- β-iron(II) sulfate: LAK formation energy -1.55 eV per atom [expt.: FeSO4 (phase not stated): formation enthalpy = -1.594 eV/atom (298 K)]
- intermetallic GdIr2 (Fd-3m, no. 227): r²SCAN+D4 formation energy -0.83 eV per atom [expt.: formation enthalpy = -0.71 eV/atom (powder, direct synthesis calorimetry)]